First-principles data

When the (10-11) surface of trigonal Te (P3221) (5.3 Å film) is calculated with GGA-PBE, the work function is 4.34 eV. In experiments on Te (P3121), the work function is 4.73 eV (approximate, photoelectric threshold).
We ran HSE06@PBE on ferroelectric orthorhombic ZrO2 and found that its calculated band gap is 5.95 eV. In the lab, ZrO2 (P21/c) shows a band gap of 5.5 eV.
We ran r²SCAN on Pb substituting for Bi (next to 1 Se and 5 Te) in BiSbSeTe2 (P1) (1 in 6) (remark: doubtful: it includes the strain energy of another functional's geometry) and found that its substitution energy is -0.04 eV.
When a sheet of InS (R3m) (1 layer) is calculated with PET-OMat-S+D3(BJ) (machine-learned potential), the cleavage energy is 0.30 J/m2.
When the (11-20) surface of IrCu (R-3m) (5.3 Å film) is calculated with vdW-DF-cx, the work function is 4.95 eV.
We ran r²SCAN on the (10-10) rhombohedral Ba2SrPt3Sb3 surface (R32, #155) (4.5 Å film) and found that its work function is 3.15 eV.
When the (100) surface of orthorhombic MgSiN2 (Pna21) (7.9 Å film) is calculated with GGA-PBEsol, the electron affinity is 2.65 eV.
We ran GGA-PBE on a two-dimensional crystal of rhombohedral WSTe (R3m, #160) (3 layers) (remark: doubtful) and found that its work function is 2.99 eV.
We ran GGA-PBE on a neutral Ga vacancy (V_Ga) in monoclinic GaAl6 (C2/m, #12) (35-atom cell) and found that its density of states within about 0.4 eV of the Fermi level is 0.401 states/eV per atom.
We ran HSE06@PBE on the (100) tetragonal Li3PS2Se2 surface (P-42_1m, #113) (15.4 Å film) and found that its calculated band gap is 2.84 eV.
We ran GGA-PBEsol on the (010) orthorhombic Ta2S5 surface (Pmmn, #59) (14.6 Å film) and found that its work function is 5.37 eV.
We ran GGA-PBE on TiO2(B) (C2/m) and found that its calculated smallest direct gap is 2.881 eV. Measurements on TiO2 (anatase, I41/amd) find a smallest direct gap of 3.98 eV (experiment quoted from earlier work).
When orthorhombic Ba3SrS6 (Imm2, #44) is calculated with PET-OMat-S+D3(BJ) (machine-learned potential), the bulk modulus is 39 GPa.
When the (100) tetragonal MoFeAl surface (I4mm, #107) (4.2 Å film) is calculated with GGA-PBEsol (remark: doubtful), the density of states within about 0.2 eV of the Fermi level is 1.235 states/eV per atom.
We ran rev-vdW-DF2 on monoclinic MnPtS4 (P2/m, #10) and found that its calculated band gap is 0.00 eV.
We ran GGA-PBE on rhombohedral V2MnCoSb2 (R3m, #160) and found that its lattice constant a is 4.136 Å, its lattice constant c is 19.93 Å, its density is 7.747 g/cm³, its mean distance to the nearest neighbour is 2.471 Å and its shortest distance between two atoms is 2.377 Å.